Calculated properties

Ca2TeF2 [P-3m1], -1% biaxial strain in the (11-20) plane
functional: r2SCAN
average volume per atom: 20.6 Å3/atom

triclinic C$_{12}$H$_4$I$_4$O$_2$S$_4$ [P-1], under 8 GPa
functional: rVV10
average volume per atom: 13.4 Å3/atom
lab value: C12H4I4O2S4 (P-1) at ambient pressure: volume = 17.76 Å³/atom (300 K, diffraction)